Computed values

Ba2TiSnO6 [Fm-3m]
functional: LAK
remark: doubtful
hole conductivity effective mass (directional harmonic mean): 1.191 m0

B2PN, sheet
functional: GFN1-xTB (tight binding)
hole conductivity effective mass (directional harmonic mean): 0.333 m0

hexagonal ordered In0.5Ga0.5N [#186]
functional: rSCAN
hole conductivity effective mass (directional harmonic mean): 0.748 m0

rhombohedral ordered In1.5Ga0.5O3 [#146]
functional: GGA-PBEsol
remark: doubtful
hole conductivity effective mass (directional harmonic mean): 2.687 m0

cubic RbAlO2 (rubidium aluminum oxide) [#227], +3% biaxial strain in the (110) plane, other dimensions held
functional: DFT-LDA
remark: doubtful
hole conductivity effective mass (directional harmonic mean): 1.453 m0

rhombohedral YSc2In2N5 (yttrium scandium indium nitride) [#160]
functional: r²SCAN
hole conductivity effective mass (directional harmonic mean): 0.429 m0

monoclinic Cu2InGaO4 (copper indium gallium oxide) [#12], -1% uniaxial strain along [001]
functional: GGA-PBEsol
remark: doubtful
hole conductivity effective mass (directional harmonic mean): 2.394 m0

cubic NbFeP (niobium iron phosphide) [#216]
functional: r²SCAN
hole conductivity effective mass (directional harmonic mean): 0.869 m0
Voigt–Reuss–Hill shear modulus: 116.1 GPa
VRH-averaged elastic modulus E: 297.0 GPa
stiffness matrix element C11: 383.7 GPa
stiffness matrix element C12: 144.3 GPa

hexagonal Ag2CO3 [#194]
functional: GGA-PBE
remark: doubtful
hole conductivity effective mass (directional harmonic mean): 1.550 m0

Al4As3Sb [Cm]
functional: GGA-PBEsol
hole conductivity effective mass (directional harmonic mean): 0.224 m0
Voigt–Reuss–Hill shear modulus: 36.06 GPa
VRH-averaged elastic modulus E: 91.61 GPa
isotropic Poisson ratio (VRH): 0.270
Vickers hardness (empirical model): 5.446 GPa

LiOH [P4/nmm], -2% biaxial strain in the (001) plane
functional: rev-vdW-DF2
hole conductivity effective mass (directional harmonic mean): 1.833 m0
E_strain: 2.319 meV/atom
average in-plane stress (σ_xx + σ_yy)/2 (tensile > 0): -1.711 GPa

MgZnW2O8 [P2], +1% biaxial strain in the (001) plane
functional: r²SCAN
hole conductivity effective mass (directional harmonic mean): 2.423 m0

wurtzite CuCl [P63mc], -0.8% uniaxial strain along [1-100]
functional: revPBE
hole conductivity effective mass (directional harmonic mean): 1.397 m0
E_strain: 0.110 meV/atom
stress along the uniaxial loading direction (positive for tension): -0.195 GPa
experimental value: unstrained CuCl (F-43m): hole mass = 2 m_e (experimental value from a literature table)

InS (indium sulfide), sheet, -0.8% uniaxial strain in its plane, at right angles to a shortest lattice vector
functional: r2SCAN+D4
remark: doubtful
hole conductivity effective mass (directional harmonic mean): 3.689 m0

delafossite CuAlO2 [R-3m]
functional: GGA-PBE
remark: doubtful
hole conductivity effective mass (directional harmonic mean): 2.634 m0
experimental value: hole mass = 0.9 m_e (delafossite 3R, single crystal, in the basal plane, 300 K, ARPES)

orthorhombic ZnSiO3 [#44]
functional: GGA-PBEsol
hole conductivity effective mass (directional harmonic mean): 0.968 m0